Computed values

crystal & space group & case & method & remark & result & experiment \\
\hline
Ba2ZrTiO6 & No. 225 & uniaxial [111] strain of -1% & r²SCAN & - & lattice constant a 8.182 Å; density 6.183 g/cm³; mean distance to the nearest neighbour 2.176 Å; shortest distance from Zr to its first shell of neighbours 2.104 Å; longest distance from Zr to its first shell of neighbours 2.104 Å; mean transverse strain 0.243 % & - \\
iron(II) selenide (FeSe) & No. 67 & uniaxial [010] strain of +1.5% & rev-vdW-DF2 & - & lattice constant a 5.093 Å; lattice constant b 5.257 Å; lattice constant c 5.526 Å; density 6.052 g/cm³; mean distance to the nearest neighbour 2.333 Å; shortest distance from Fe to its first shell of neighbours 2.333 Å & FeSe (Cmme): a = 5.309, b = 5.331, c = 5.487 Å (50 K, neutron powder diffraction, on the paper's own axes); unstrained FeSe (P4/nmm): density 6.7 g/cm³ (300 K) \\
IrMoO4 & Cmmm & at 20 GPa & GGA-PBE & not the ground state & lattice constant a 6.304 Å; lattice constant b 6.363 Å; lattice constant c 3.123 Å; density 9.336 g/cm³; mean distance to the nearest neighbour 1.939 Å; shortest distance from O to its first shell of neighbours 1.920 Å & - \\
SnWO5 & I4mm & - & GGA-PBEsol & - & lattice constant a 5.298 Å; lattice constant c 9.320 Å; density 4.856 g/cm³; mean distance to the nearest neighbour 1.860 Å & - \\
SbVS4 & No. 156 & under biaxial strain of -3% in the (0001) plane & PBE+D3(BJ) & - & lattice constant a 3.364 Å; lattice constant c 11.66 Å; density 4.374 g/cm³; mean distance to the nearest neighbour 2.473 Å; shortest distance from Sb to its first shell of neighbours 2.564 Å; longest distance from Sb to its first shell of neighbours 2.565 Å & - \\
Be2Ta & No. 227 & at a pressure of 12 GPa & r²SCAN & - & lattice constant a 6.375 Å; density 10.20 g/cm³; mean distance to the nearest neighbour 2.383 Å; shortest distance from Be to its first shell of neighbours 2.254 Å; longest distance from Be to its first shell of neighbours 2.254 Å; change in volume -6.023 % & Be2Ta (Fd-3m) at ambient pressure: density 8.95 g/cm³; Be2Ta (MgCu2 type, Fd-3m) at ambient pressure: a = 6.51 Å \\
In2AlAs2Sb & No. 44 & under biaxial strain of +1.2% in the (010) plane & GGA-PBEsol & - & lattice constant a 4.351 Å; lattice constant b 4.296 Å; lattice constant c 18.50 Å; density 5.074 g/cm³; mean distance to the nearest neighbour 2.613 Å; shortest distance from Sb to its first shell of neighbours 2.651 Å & - \\
In4GaSb5 & No. 44 & uniaxial [001] strain of +1.2% & r²SCAN & - & lattice constant a 4.559 Å; lattice constant b 22.81 Å; lattice constant c 6.546 Å; density 5.551 g/cm³; mean distance to the nearest neighbour 2.772 Å; shortest distance from Ga to its first shell of neighbours 2.671 Å & - \\
Cs2SnClI5 & No. 107 & - & GGA-PBE & - & lattice constant a 8.450 Å; lattice constant c 11.83 Å; density 4.147 g/cm³; mean distance to the nearest neighbour 3.099 Å; shortest distance from Cs to its first shell of neighbours 4.184 Å; longest distance from Cs to its first shell of neighbours 4.247 Å & - \\
Mn2CoNi & No. 225 & at a pressure of 6 GPa & GGA-PBEsol & - & lattice constant a 5.643 Å; density 8.408 g/cm³; mean distance to the nearest neighbour 2.444 Å; mean distance from the Mn site to its 8 nearest neighbours 2.444 Å & - \\
manganese(II) sulfide (MnS) & No. 166 & uniaxial [0001] strain of +1.6% & GGA-PBE & - & lattice constant a 3.625 Å; lattice constant c 8.962 Å; density 4.249 g/cm³; mean distance to the nearest neighbour 2.571 Å; shortest distance from Mn to its first shell of neighbours 2.571 Å; longest distance from Mn to its first shell of neighbours 2.571 Å & unstrained MnS (cubic, Fm-3m): density 3.99 g/cm³ (theoretical density) \\
TaNb2AsP2 & No. 8 & uniaxial [100] strain of +2% & GGA-PBE & - & lattice constant a 12.27 Å; lattice constant b 3.363 Å; lattice constant c 10.11 Å; density 8.366 g/cm³; mean distance to the nearest neighbour 2.560 Å; shortest distance from Ta to its first shell of neighbours 2.553 Å & - \\
TaNbO5 & No. 31 & - & GGA-PBEsol & - & lattice constant a 3.835 Å; lattice constant b 3.900 Å; lattice constant c 12.95 Å; density 6.067 g/cm³; mean distance to the nearest neighbour 1.885 Å & - \\
LaYRu4Sb4 & No. 12 & uniaxial [001] strain of +1.5% & GGA-PBE & - & lattice constant a 11.92 Å; lattice constant b 4.405 Å; lattice constant c 9.000 Å; density 8.493 g/cm³; mean distance to the nearest neighbour 2.750 Å; shortest distance from Ru to its first shell of neighbours 2.569 Å & - \\
MnRh3B2C2 & No. 187 & - & DFT-LDA & - & lattice constant a 3.170 Å; lattice constant c 8.536 Å; density 9.146 g/cm³; mean distance to the nearest neighbour 1.968 Å & - \\
In7GaAs8 & Pm & - & DFT-LDA & - & lattice constant a 7.332 Å; lattice constant b 4.230 Å; lattice constant c 14.04 Å; density 5.704 g/cm³; mean distance to the nearest neighbour 2.566 Å; β of the conventional cell 100.0 ° & - \\